First-principles data

Within DFT (r2SCAN), Dy$_{2}$Al$_{3}$Si$_{2}$ (space group C2/m) is found to have an atomic volume of 18.9 Å³ per atom. Experiment gives Dy2Al3Si2 (C2/m) a volume of 18.78 Å³/atom (diffraction). Within DFT (r2SCAN), Na$_{2}$BeSi (space group Cmcm) is found to have a ρ of 1.66 g/cm3, an energy above the lowest-energy combination of other phases of 77 meV per atom, an atomization energy per atom of 2.61 eV per atom and a DOS at E$_{F}$ of 0.03 per eV per atom. Within hybrid DFT (HSE06), Li$_{7}$MgMoO$_{6}$F$_{3}$ (space group P312) is found to have a computed smallest direct gap of 4.32 eV. Within DFT (r2SCAN), OsSbTe (space group P2$_{1}$/c) is found to have a computed energy gap of 0.97 eV. K$_{4}$CrMoO$_{8}$ (space group P2$_{1}$/m) was studied in DFT (r2SCAN), where its computed energy gap equals 3.46 eV. Cs$_{3}$NiO$_{2}$(O$_{2}$)$_{2}$ (space group P$\bar{1}$) was studied in r2SCAN+U, where its atomic volume equals 23.2 Å³ per atom. Ta$_{3}$MoSiP$_{3}$ (space group Pmm2) was studied in r2SCAN+rVV10, where its atomic volume equals 15.5 Å³ per atom. ErS$_{2}$ (space group P2$_{1}$/c) was studied in hybrid DFT (HSE06) (remark: 4f levels left out), where its computed energy gap equals 1.01 eV. Within r2SCAN+U, BeFe$_{2}$(TeO$_{3}$)$_{4}$ (space group I$\bar{4}$2d) is found to have a K$_{0}$ of 33 GPa. Within DFT (r2SCAN), lithium pertechnetate (space group P2/c) (no spin) is found to have an atomic volume of 11.0 Å³ per atom. Within HSE06 with spin-orbit coupling, CsK$_{3}$F$_{4}$ (space group I$\bar{4}$3m) is found to have an E$_{g}$,dir − E$_{g}$ (HSE06+SOC) of 0.01 eV and a decrease in the HSE06 bandgap on including SOC of 0.03 eV. Sc$_{2}$TiFe$_{3}$Si$_{3}$ (space group Ima2) was studied in DFT (PBE), where its computed energy gap equals 0.00 eV. Within DFT (r2SCAN), MnFe$_{4}$Si$_{3}$ (space group Im$\bar{3}$m) is found to have a maximum on-site magnetic moment of 2.76 μB, a μ$_{0M}$ of 0.42 T, a spin polarization ratio at the Fermi energy (absolute value) of 100 % and an E(lowest non-FM order) − E(FM) of 62 meV per magnetic atom. When MnFe4Si3 (alloy, P63/mcm) is measured, the saturation moment per atom is 0.9523 μB (20 K, vibrating-sample magnetometry). GdFeO3-type cesium europium bromide was studied in DFT (r2SCAN), where its computed energy gap equals 1.41 eV. In experiments on CsEuBr3 (Pnma), the optical gap is 2.9 eV (powder, diffuse reflectance). K2Au3Si2 (space group R-3m) was studied in DFT (r2SCAN), where its ρ equals 6.51 g/cm3, its energy above the lowest-energy combination of other phases equals 54 meV per atom, its atomization energy per atom equals 3.33 eV per atom and its DOS at E$_{F}$ equals 0.25 per eV per atom. Within hybrid DFT (HSE06), TmO(OH) (space group Pmn2$_{1}$) (remark: 4f levels left out) is found to have a computed smallest direct gap of 6.57 eV. Within DFT (PBE), Cs3Bi7 (space group R3) is found to have a computed smallest direct gap of 0.29 eV. AgCl$_{3}$ (space group C2) was studied in DFT (PBE), where its ρ equals 2.84 g/cm3, its energy above the lowest-energy combination of other phases equals 31 meV per atom and its atomization energy per atom equals 1.96 eV per atom. Within r2SCAN+rVV10, lutetium tantalate (space group I4$_{1}$/a) is found to have an atomic volume of 11.7 Å³ per atom. As measured, LuTaO4 (P2/c) has a volume of 11.92 Å³/atom (diffraction). Within DFT (r2SCAN), YFe$_{2}$Ni$_{3}$ (space group Cmmm) is found to have a maximum on-site magnetic moment of 2.88 μB, a μ$_{0M}$ of 0.90 T, a spin polarization ratio at the Fermi energy (absolute value) of 60 % and an E(lowest non-FM order) − E(FM) of 33 meV per magnetic atom. Within r2SCAN+rVV10, Cu$_{2}$Hg(CN)$_{4}$ (space group Pm) is found to have a formation enthalpy of 0.49 eV per atom. TiTaZn (space group P4/nmm) was studied in DFT (r2SCAN), where its atomic volume equals 16.4 Å³ per atom. Rb$_{2}$NaAu$_{3}$Bi$_{2}$ (space group R$\bar{3}$m) was studied in r2SCAN+rVV10, where its K$_{0}$ equals 24 GPa. Within r2SCAN+rVV10, BaAg2CdSb2 (space group R-3m) is found to have an atomic volume of 27.6 Å³ per atom.